Crystal, Symmetry, Case, measured, Theory, Result
Cu3SbSe4, Pmm2, -, Cu3SbSe4 (I-42m): volume 22.59 Å³/atom (diffraction), PBEsol, cell volume per atom 22.4 A^3/atom
IrNaS₂, P3̄m1, "(101̄0) surface, 6.3 Å film", -, HSE06, calculated bandgap 1.06 eV
Al₄CuAg₂Ir, P3m1, "(112̄0) surface, 4.2 Å film", -, HSE06, work function φ 4.48 eV
Pt₂Rh₄Sc₂B, I4/mmm, "(101) surface, 18.4 Å film", -, HISS, work function φ 4.66 eV
Pb₃Fe₂TaO₉, P3̄m1, -, -, PBEsol, D(E) averaged from about 0.4 eV below to about 0.4 eV above EF 0.254 states/eV per atom; degree of spin polarisation around EF -50.15 %; maximum local spin moment 2.858 Bohr magnetons
CdCa₂O₃, -, "thin (001)-oriented layer, about 10 Å thick ({110} on the underlying cubic axes), with Mg for the outermost Ca", -, PBEsol+D4, calculated bandgap 1.08 eV
PdHf₂H₂, I4/mmm, -, -, rev-vdW-DF2, D(E) averaged from about 0.2 eV below to about 0.2 eV above EF 0.685 states/eV per atom
CdI2-type SiS₂, P3̄m1, "bromine atom occupying a sulfur lattice site (BrS), 1 in 36", -, r²SCAN+rVV10, substitution energy E_sub 0.67 eV